First-principles data

Q: What does LDA give for scandium orthoniobate (Pnc2) (remark: doubtful: it includes the strain energy of another functional's geometry)?
A: The heat of formation is -3.48 eV/atom.

When unstrained Ga2O3 (corundum, R-3c) is measured, the smallest direct gap is 5.32 eV.
Q: What does HSE06 give for corundum-type gallia ((10-10)-plane biaxial strain: +1%)?
A: The theoretical minimum direct band gap is 4.620 eV.

Task: estimate the HSE06 result for Hf2ZrS6 (Cm) ([100] axis strained uniaxially by -1%).
Answer: cell volume per atom 23.0 Å3/atom

Q: What does r2SCAN0 give for YCoH6 (R-3m)?
A: The theoretical minimum direct band gap is 4.571 eV.

When unstrained PbTe (Fm-3m) is measured, the highest zone-centre phonon is 31.69 cm⁻¹ (300 K, zone-centre TO phonon).
Q: What does SG4 give for B1 lead(II) telluride (+3.6% strain along [111], no Poisson relaxation) (remark: without LO-TO splitting)?
A: The highest Γ-point phonon frequency is 42 cm⁻¹.

Q: What does PBEsol give for MnFeZn4 (P4/mmm)?
A: The lowest zone-center optical phonon frequency (negative if imaginary) is 73.89 cm⁻¹.

Task: estimate the HSE12s result for Hf3C2N (P-3m1).
Answer: density of states within about 0.2 eV of the Fermi energy 0.127 states/eV per atom

Task: estimate the r2SCAN result for Hf4CO3 (P4/mmm) (remark: doubtful: two programs disagree under PBEsol).
Answer: ρ 13.49 g cm⁻³

Q: What does PBEsol give for Zn3Y6Al2In (Immm)?
A: The bulk modulus B0 is 68 GPa.

Task: estimate the PET-OMat-S (machine-learned potential) result for Y2PtAu (P4/mmm).
Answer: bulk modulus B0 93 GPa

Q: What does MGGAC give for Cu4Ni2Sn3Sb3 (R32)?
A: The density of states within about 0.4 eV of the Fermi energy is 0.377 states/eV per atom.

Task: estimate the HSE06+D3(BJ) result for VTi2Se6 (R-3).
Answer: cell volume per atom 19.8 Å3/atom